| compound | symmetry | case | method | remark | result | measured |
|---|---|---|---|---|---|---|
| monoclinic Ag₂CdSe₃SiTe | Cm, no. 8 | - | r2SCAN | without LO-TO splitting | highest-frequency Γ mode without LO–TO splitting 400 cm-1 | - |
| cubic InNbPt | F4̄3m, no. 216 | - | r2SCAN | - | CBM effective mass 0.16 m₀ | - |
| ilmenite-type MnNiO₃ | R3̄, no. 148 | -3% biaxial strain in (0001), no Poisson relaxation | vdW-DF-cx | - | highest spin moment of any atom 2.287 Bohr magnetons | unstrained MnNiO3 (R-3): ordered moment 2.2 μB (for Mn, neutron diffraction) |
| orthorhombic AgAlTe₂ | Pmn2₁, no. 31 | - | HSE06 | - | calculated energy gap 0.6 eV | AgAlTe2 (chalcopyrite, I-42d): band gap 2.2 eV |
| rhombohedral Al₃Pt₂ | R3̄m, no. 166 | - | MACE-MPA-0 (machine-learned potential) | - | ΔE_f -0.6 eV per atom | Al3Pt2 (P-3m1): formation enthalpy -475 kJ/mol (quoted from the de Boer and Pretorius compilations) |
| Li6InSn | P-6m2 | on the lattice of Mg6InSn | HSE12s | - | calculated energy gap 0.0 eV | - |
| orthorhombic Hf₂Mo | Cmcm, no. 63 | constrained to the Ta₂Mo lattice | SCAN | - | calculated energy gap 0.0 eV | - |
| tetragonal Ag₂CdTe₄V | I4̄2m, no. 121 | -0.5% uniaxial deformation along [001] | N12 | - | density of states within about 0.2 eV of the Fermi energy 0.389 states/eV per atom; spin polarization near E_F 97.67 %; highest spin moment of any atom 1.094 Bohr magnetons; E_strain 0.042 meV/atom; stress along the uniaxial loading direction (positive for tension) -0.103 GPa | - |